First-principles data

formula  symmetry  system  theory  remark  result  expt.
hexagonal Ga1 N2 S1 Ti4  P-6m2  in the unit cell of Ti₄GaC₂S  r²SCAN  -  ρ(300 K) 39.0 μΩ cm  -
NaInSnF6  P312  +1% biaxial strain in the (0001) plane, other dimensions held  mTASK  -  computed band gap 5.80 eV  -
orthorhombic Ag1 Se1 Te1 Y1  Cmm2  -  HSE06  doubtful: it includes the strain energy of another functional's geometry  enthalpy of mixing ΔH_mix from the P-421m end members YAgSe₂ and YAgTe₂ 12.90 meV/atom  -
rhombohedral Hg7 Se6 Te1  R3m  pressurized to 2 GPa  r²SCAN  without LO-TO splitting  highest Γ-point phonon frequency 185 cm-1  -
monoclinic Al2 Cu2 S1 Se1 Te2  C2  -  r²SCAN  -  computed band gap 1.18 eV  -
dhcp Pd  P63/mmc  +1.6% uniaxial strain along [11-20]  r²SCAN  -  lowest Γ-point phonon frequency excluding acoustic modes (imaginary reported as negative) 43.60 cm-1  -
monoclinic Cu2 Mg1 S2 Se2 Sn1  C2  -  LDA  -  E_form -0.59 eV per atom  -
InAl2As3  Imm2  -1.2% biaxial strain in the (001) plane  r²SCAN  -  volume 24.2 Å^3/atom  -
orthorhombic N4 Nb1 Ti3  Pmmm  in the unit cell of HfTi₃N₄  PBEsol  -  density of states within about 0.2 eV of the Fermi energy 0.414 states/eV per atom  -
trigonal Cs2 Lu1 S4 Y1  P-3m1  in the unit cell of Cs₂LaLuS₄  PBEsol  -  low-frequency dielectric constant 14.0  -
monoclinic Cs1 F6 Ge2 Rb1  Pm  -  PET-MAD-S 1.6 (machine-learned potential)  without LO-TO splitting  highest Γ-point phonon frequency 562 cm-1  -
tetragonal Co3 Ti1 Zn2  P4/mmm  -  PBEsol  without LO-TO splitting  highest Γ-point phonon frequency 307 cm-1  -
monoclinic As1 P1 Te3  P2/m  -  r2SCAN+D3(BJ)  -  average nearest-neighbor distance around As (CN = 6) 2.873 Å; average nearest-neighbor distance around P (CN = 6) 2.817 Å  -
tetragonal disodium peroxide (NaO)  P4₂/mnm  -  HSE06  -  reflectance at 589 nm 3.199 %; refractive index at 589 nm 1.436; Im(ñ) at 589 nm 0.000; refractive index at 193 nm 1.494; Im(ñ) at 193 nm 0.013  -
tetragonal Hf1 Mo1 Pd1 Zr1  P4mm  -  r²SCAN  -  in-plane ρ_0 × λ (⊥ c) 11.02 10⁻¹⁶ Ω m²; ρλ along the c-axis 16.74 10⁻¹⁶ Ω m²  -
Ba3NiO4  R-3c  +2.4% uniaxial strain along [11-20]  TASK  -  magnetic moment 0.25 μB/atom  -
Al2AsBi  I-42d  on the lattice of Ga2AsBi  HSE12s  -  computed direct band gap 1.425 eV  -
rhombohedral C1 Ge2 Si5  R3m  -  HSEsol  -  computed band gap 0.00 eV  -
calcite-type cadmium(II) carbonate  -  pressurized to 3 GPa  r²SCAN  -  volume 11.3 Å^3/atom  CdCO3 (R-3c) at ambient pressure: volume = 11.39 Å³/atom (diffraction)
orthorhombic Ni1 Si3 Ta1 Zr1  Amm2  -  r²SCAN  without LO-TO splitting  highest Γ-point phonon frequency 393 cm-1  -
trigonal Ag1 F6 Ga1 Sn1  P312  (11-20) biaxial strain, ε_∥ = -3%, ε_⊥ = 0  HSE06  -  computed direct band gap 4.505 eV  -
Ta3Mn  Cmmm  -  PBEsol  -  lowest Γ-point phonon frequency excluding acoustic modes (imaginary reported as negative) 82.34 cm-1  -
cubic Ba2 Nb1 O6 Sn1  Fm-3m  -  HSE06  -  computed band gap 0.00 eV  -
tetragonal Ga4 Pt1 Ru2  I4/mmm  -  AM05  -  density of states within about 0.2 eV of the Fermi energy 0.444 states/eV per atom  -
rhombohedral F6 Rh1 Zn1  R-3  (0001) plane strained biaxially by +0.8%  SevenNet-0 (machine-learned potential)  -  total energy per atom referenced to zero strain 0.145 meV/atom; average of the two in-plane principal stresses (tension taken as positive) 0.202 GPa  -
orthorhombic Ag1 Hf1 In1 Sn1  Pmmm  -  PET-OMAD-S (machine-learned potential)  without LO-TO splitting  highest Γ-point phonon frequency 171 cm-1  -
beta-WB  Cmcm  -1.2% uniaxial strain along [010]  r²SCAN  -  volume 10.3 Å^3/atom  unstrained WB (I41/amd): volume = 10.27 Å³/atom (diffraction)
RuTiCN  Amm2  -  BEEF-vdW  -  volume 10.1 Å^3/atom  -
trigonal S1 Se2 Sn2 Te1  P3m1  -  rVV10  -  K_0 32 GPa  -
tetragonal Fe1 Hg1 Zr2  P4/mmm  -  HSE06  doubtful: it relaxed to a cell whose proportions differ from the given one's by over 8%; without LO-TO splitting  highest Γ-point phonon frequency 185 cm-1  -
rhombohedral zinc silicon nitride (ZnSiN₂)  R3m  -  r²SCAN  -  hole effective mass (harmonic mean over directions) 0.681 m_0  -
tetragonal Mg1 Rh2 Si1  P4/mmm  -  PBEsol  -  θ_D from elastic constants 418.6 K  -